| formula | space group | system | experiment | method | V/N [A^3/atom] |
|---|---|---|---|---|---|
| KRb2Nb3O9 | P3m1, No. 156 | - | - | DFT (PBEsol) | 13.2 |
| CoB | No. 194 | - | CoB (Pnma): volume = 7.86 Å³/atom (diffraction) | r2SCAN meta-GGA | 8.0 |
| PdPtAuCu<sub>2</sub> | No. 8 | at 10 GPa | - | r2SCAN+SOC | 13.5 |
| VAg | No. 129 | - | - | HSE06 hybrid DFT | 15.3 |
| Cu<sub>2</sub>Al | No. 36 | - | - | r2SCAN meta-GGA | 12.8 |
| ZrAuAl | F-43m | - | - | PET-OMAD-S (machine-learned potential) | 20.4 |
| TiNbAl | P63/mmc | - | - | WC | 16.4 |
| Mg<sub>2</sub>CoAg | No. 123 | - | - | DFT (PBEsol) | 15.4 |
| WMoRu2 | Cmmm | - | - | r2SCAN meta-GGA | 14.7 |
| BaCaN<sub>4</sub> | No. 5 | - | - | r2SCAN meta-GGA | 15.5 |
| Hg<sub>2</sub>SiGeP<sub>4</sub> | No. 82 | - | - | DFT (PBEsol) | 21.5 |
| CuHg<sub>2</sub>GaTe<sub>2</sub>S<sub>2</sub> | No. 1 | - | - | DFT-LDA | 25.1 |
| SrGeP2 | I-42d | - | - | r2SCAN meta-GGA | 24.3 |
| rocksalt ZnO | - | - | ZnO (P63mc): volume = 11.80 Å³/atom (diffraction) | AM05 | 9.7 |
| Sr<sub>2</sub>Cr<sub>3</sub>As<sub>2</sub>O<sub>2</sub> | No. 119 | at 4 GPa | - | r2SCAN meta-GGA | 16.1 |
| anti-ReO3 Cu<sub>3</sub>N | - | - | volume = 13.87 Å³/atom (diffraction) | AM05 | 13.4 |